Computed values

Compound & Symmetry & Case & Theory & Remark & Result & experiment \\
\hline
tetragonal K2MgSiTe4 & I-42m, #121 & - & r²SCAN & - & mean atomic volume 33.3 A^3/atom & - \\
triclinic KSbS2 & P1, #1 & - & r²SCAN & - & theoretical minimum direct energy gap 2.41 eV; theoretical Eg^SOC 2.31 eV & KSbS2 (C2/c): band gap 1.67 eV (polycrystal, 300 K, database entry flagged as not calculated) \\
triclinic Cs2Mg2CoSb3O12 & P-1, #2 & - & r²SCAN & - & mean atomic volume 15.4 A^3/atom & - \\
cubic Li4MgZn3N4 & P-43m, #215 & - & QSGW with the vertex & - & fundamental gap from vertex-corrected quasiparticle self-consistent GW 3.23 eV; vertex-corrected QSGW direct band gap 3.23 eV & - \\
ThScCu4 & F-43m & (110) surface & r²SCAN & - & γ_surf 1.42 J/m2 & - \\
triclinic Sc3Ta2S10 & P-1, #2 & - & r2SCAN+D4 & - & net magnetization 0.00 Bohr magnetons per atom & - \\
Sc7Pd39Sn8SiB & Imm2 & (010) surface & r²SCAN & - & γ_surf 1.37 J/m2 & - \\
Tb4As2Se3 & Cm & - & HSE & 4f levels left out & theoretical minimum direct energy gap 1.38 eV; theoretical Eg^SOC 0.60 eV & - \\
orthorhombic Rh7Au5Be10 & Amm2, #38 & (001)-oriented surface & r²SCAN & on the RhAu side of (001), with the saddle 0.67 eV below the gas & dissociative adsorption barrier of gas-phase H2 (r2SCAN) 0 eV & - \\
orthorhombic SrAl2S4 & Fddd, #70 & - & an estimate of Ce³⁺'s light (r2SCAN+U ΔSCF and a learned potential's force constants) & - & Ce(III) luminescence Stokes shift (est.) 0.09 eV; estimated bandwidth of each component of the Ce³⁺ emission doublet at 300 K 118 meV & - \\
rutile-type RuO2 & - & - & r²SCAN & - & modulus of rigidity 109 GPa; Young modulus 288 GPa & - \\
tetragonal CdZn2Sn3N6 & I-42d, #122 & - & r2SCAN+rVV10 & - & heat of formation -0.06 eV atom⁻¹ & - \\
tetragonal Ba4Sr3LaO8 & I4/mmm, #139 & - & r2SCAN+rVV10 & - & bulk modulus K 90 GPa & - \\
hexagonal NaLuPt6Ag2B2 & P6/mmm, #191 & (0001)-oriented surface & r²SCAN & - & electron work function 3.52 eV & - \\
trigonal K2MgPd3S2 & P-3m1, #164 & - & HSE & - & theoretical band gap 0.47 eV & - \\
Hf2As4O13 & P21 & - & r²SCAN & - & modulus of rigidity 31 GPa; Young modulus 69 GPa & - \\
triclinic AuTi15O32 & P-1, #2 & - & r²SCAN & - & mean atomic volume 10.5 A^3/atom & - \\
MnPt & P4/mmm & (110) surface & r²SCAN & - & electron work function 4.48 eV & - \\
Li2BiSbO6 & P2/c & (111) surface & r²SCAN & - & γ_surf 1.14 J/m2 & - \\
Ag4Ru4O13 & R-3m & - & r²SCAN & the magnetic order is undecided & net magnetization 0.19 Bohr magnetons per atom & - \\
tetragonal Pt2CoGa & I4/mmm, #139 & - & r²SCAN & - & bulk modulus K 213 GPa & - \\
AgCu2VO4 & C2/c & - & r²SCAN & - & bulk modulus K 58 GPa & - \\
tetragonal Be5Sb2Te4 & I-4m2, #119 & - & HSE & - & theoretical minimum direct energy gap 1.60 eV; theoretical Eg^SOC 0.70 eV & - \\
PbMgIn4Te4I4 & P3m1 & - & r2SCAN+rVV10 & - & heat of formation -0.66 eV atom⁻¹ & - \\